B2 TiRu [No. 221], -0.8% (110) biaxial strain by r2SCAN → calculated VBM–CBM gap 0.00 eV; vs experiment: unstrained TiRu (B2, Pm-3m): band gap 0 eV (a metal, no gap)
W3MoSe6Te2 [No. 187] by optB88-vdW → atomic volume 22.8 Å³ per atom
TlInClBr [No. 99], [001] axis strained uniaxially by +1% by PBE0 → calculated smallest valence-to-conduction band gap at the same k-point 3.127 eV
Ba3SnHf2O9 [No. 123] by PBEsol → elastic modulus C13 85.16 GPa, elastic modulus C33 324.0 GPa, elastic modulus C44 92.76 GPa
Ba2LaNbO6 [C2/m], +2% biaxial strain in the (001) plane by PBEsol → unit-cell parameter a 10.68 Å, lattice constant b 6.175 Å, lattice constant c 6.111 Å, volumetric mass density 6.155 g cm⁻³, average nearest-neighbor distance ⟨dNN⟩ 2.175 Å, minimum first-shell coordination distance d_min of Ba 2.662 Å
CdSn5O6 [P4mm] by rev-vdW-DF2 → atomic volume 18.1 Å³ per atom
NbSnSe4, sheet by LDA → DOS within ~0.2 eV of EF 0.374 states/eV per atom
Ga4Al3N7 [No. 160] by PET-MAD-S 1.6 (machine-learned potential) (remark: without LO-TO splitting) → top zone-centre optical mode 814 1/cm
chalcopyrite AgAlSe2 by PBE (remark: without LO-TO splitting) → top zone-centre optical mode 343 1/cm
Re2SeTe3 [No. 156] by PBEsol → magnetization M 0.15 μB per atom
MnCoPt4Al2 [No. 166], at a pressure of 10 GPa by PBEsol → magnetization M 0.70 μB per atom
In2Al2As3P [No. 25] by HSEsol (remark: doubtful: it includes the strain energy of another functional's geometry) → energy relative to the ordered Fmm2 structure 0.350 meV atom⁻¹
Na2LiAlH6 [Fm-3m], -1% uniaxial strain along [110] by PBEsol → lowest optical phonon frequency at Γ (imaginary shown as negative) -304.8 1/cm, orientationally averaged electronic relative permittivity εr,∞ 3.771, directionally averaged long-wavelength refractive index 1.942
fcc Co by PBE → DOS within ~0.2 eV of EF 1.122 states/eV per atom, average Fermi velocity 3.805 10⁵ m/s, spin polarization ratio near the Fermi energy -73.60 %, largest local magnetic moment (spin contribution) 1.670 μ_B, isotropically averaged Drude plasma energy 7.584 eV, directionally averaged resistivity–mean free path product 4.433 10⁻¹⁶ Ω m²; vs experiment: Co (P63/mmc): plasma energy 3.97 eV (Drude fit by eye to infrared optical constants), product of resistivity and mean free path 12.2 10⁻¹⁶ Ω m² (film, by Fuchs' model, Fuchs-Sondheimer fit of resistivity against thickness); Co (cubic close-packed (fcc), nanocrystalline, Fm-3m): ordered moment 1.8 μB (film, 21.6 nm, for Co, 300 K, SQUID magnetometry)
AuGaBr4, sheet by HSE06 → electron affinity 4.53 eV
WCrO6, 2D sheet by PBE (remark: doubtful) → IP 8.61 eV
LuAg2FeO4 [No. 12] by r2SCAN → largest local magnetic moment (spin contribution) 4.113 μ_B
LaInO3 [No. 167], [0001] axis strained uniaxially by -2% by PBE → calculated VBM–CBM gap 2.70 eV
In4AlP5 [R3m] by PBE → calculated VBM–CBM gap 0.77 eV; vs experiment: Al0.2In0.8P (P63mc): band gap 1.8 eV (nanostructure, 300 K, broad cathodoluminescence peak assigned to the shell)
PbCdSeTe [R3m], -1.6% uniaxial strain along [0001] by LDA → atomic volume 26.7 Å³ per atom
yavapaiite-type BaGeP2O8, [100] axis strained uniaxially by -3% by PBEsol → electron band mass 0.62 mₑ
TiCoNi2Al2 [No. 38] by MACE-MPA-0 (machine-learned potential) (remark: without LO-TO splitting) → top zone-centre optical mode 349 1/cm
SnC7 [P-6m2] by GFN1-xTB (tight binding) (remark: doubtful: it relaxed to a cell whose proportions differ from the given one's by over 8%) → DOS within ~0.2 eV of EF 0.144 states/eV per atom
W2C [No. 58] by r2SCAN → E_f -0.02 eV/atom; vs experiment: W2C (phase not stated): formation enthalpy -6.3 kcal/mol (298 K, combustion calorimetry)